Formula & Symmetry & System & lab value & Theory & Remark & Result \\
\hline
AlCl3 & C2/m & +1% uniaxial strain along [010] & - & PBE+D3(BJ) & without LO-TO splitting & top zone-centre optical mode 439 cm^-1 \\
α′-Ag3In & Pm-3m & - & - & PBEsol & - & formation energy -0.1 eV/atom \\
Li₂MgPb & P6₃/mmc, No. 194 & - & - & PBEsol & - & lattice parameter a 4.861 Å; c-axis length 8.628 Å; calculated density 4.615 g/cm3; average nearest-neighbour interatomic distance 2.833 Å \\
SbVTe₄ & - & two-dimensional crystal & - & RPBE & doubtful: it includes the strain energy of another functional's geometry & formation energy -0.2 eV/atom \\
TaAl & R-3m, No. 166 & - & TaAl (phase not stated): band gap = 0 eV (metallic, no gap) & PBEsol & - & calculated electronic band gap 0.0 eV \\
Nb₂Se₅ & I4/mmm, No. 139 & - & - & LDA & - & DOS within ~0.2 eV of E_F 0.530 states/eV per atom \\
Ti₂CN & R-3m, No. 166 & - & - & SevenNet-l3i5 (machine-learned potential) & without LO-TO splitting & top zone-centre optical mode 652 cm^-1 \\
HgZn2SeTe2 & P3m1 & -3.6% biaxial strain in the (0001) plane & - & PBEsol0 & - & calculated electronic band gap 0.6 eV \\
Co₂OS & P-4m2, No. 115 & nonmagnetic calculation & - & PBE & - & calculated electronic band gap 0.0 eV \\
MnFePtNi & Pmm2, No. 25 & ε_biax = -1.5% in the (001) plane & - & LDA & - & DOS within ~0.4 eV of E_F 1.081 states/eV per atom; maximum local spin moment 3.274 μ_B \\
PrBiTe2Cl2 & P4mm & - & - & LDA & - & magnetization M 0.3 μB per atom \\
GeScSb₃S₇ & P3m1, No. 156 & under uniaxial strain of -2% in the [0001] direction & - & LDA & - & calculated min. direct gap 0.325 eV \\
Hf2ZrTiN4 & P2/m & -1% biaxial strain in the (001) plane & - & PET-OMAD-S (machine-learned potential) & - & average volume per atom 11 Å³/atom \\
In₄TeSe₂S & R3m, No. 160 & - & - & r²SCAN+D4 & - & calculated min. direct gap 0.622 eV \\
B4 MgS & - & - & MgS (Fm-3m): volume = 17.61 Å³/atom (diffraction) & r2SCAN & - & average volume per atom 23 Å³/atom \\
HfCoNi2Si4 & Pm & -1% uniaxial strain along [100] & - & PBEsol & - & DOS within ~0.2 eV of E_F 0.479 states/eV per atom; E_strain 0.451 meV atom⁻¹; uniaxial stress (tension positive) -0.976 GPa \\